Simulation summary

We ran r2SCAN+rVV10 on KCuSe (space group P63/mmc) and found that its total magnetic moment per atom is 0.0 Bohr magnetons per atom.
We ran r2SCAN+rVV10, from the Fermi surface on Cs2HgAsI6 (space group Fm-3m) and found that its mean plasma frequency is 2.72 eV.
We ran r²SCAN on TiTe3 (space group P21/m) and found that its signed spin polarisation of the current (majority +, minority −) is 0.00 %, its ω_p,min over all directions is 0.98 eV, its maximum plasma frequency over all directions is 6.07 eV, its ρλ product is 25.5 10⁻¹⁶ Ω m², its resistivity × electron MFP, best axis is 12.6 10⁻¹⁶ Ω m² and its highest ρλ among the transport axes is 211.4 10⁻¹⁶ Ω m².
When TiSn2O6 (space group P42/mnm) is calculated with HSE06, the calculated direct band gap is 3.54 eV and the calculated band gap with SOC is 3.54 eV.
We ran Boltzmann equation in r2SCAN on orthorhombic Sr2Si (space group Pnma) and found that its wave-like tunneling fraction of the lattice thermal conductivity at 300 K from the Boltzmann transport equation with r2SCAN is 8.79 %, its κ_L,max/κ_L,min (r2SCAN, 300 K) is 1.19, its lattice thermal conductivity along the least conductive direction at 300 K (r2SCAN) is 1.39 W/(m·K), its mean relative phonon linewidth at 300 K (r2SCAN) is 2.2 % and its average lattice thermal conductivity at 300 K from the Boltzmann transport equation with r2SCAN is 1.52 W/(m·K).
When TiTaN (space group P4/nmm) (spin-orbit: if heavy) is calculated with the Boltzmann equation for a metal (r2SCAN, scaled by Ziman's formula, with PBEsol's spin-orbit correction), the phonon-limited resistivity at 77 K from the Ziman formula (r2SCAN, including any spin-orbit correction) is 4.77 μΩ cm.
When Zn2SiO4 (space group Pnma) is calculated with HSE06 (remark: without LO-TO splitting), the top zone-centre optical mode is 960 cm⁻¹.
When MgCu2 (Fd-3m) is measured, the formation enthalpy is -33.55 kJ/mol, or -0.1159 eV/atom (calorimetry). When MgCu2 (space group Fd-3m) is calculated with r2SCAN+rVV10, the formation energy is -0.1 eV per atom.
When Cd2Zn2TeS3 (space group C2) is calculated with HSE06, the calculated direct band gap is 2.15 eV.
We ran r2SCAN+rVV10 on the (010) MgHg2Se3 surface (space group Imm2) and found that its specific surface energy is 0.3 J/m².
We ran r2SCAN+rVV10 on the (010) ZnTeO4 surface (space group P2/c) and found that its ionization energy is 7.9 eV.
We ran r²SCAN on the (02-21) Mg3V2O8 surface (space group R-3m) and found that its specific surface energy is 1.0 J/m².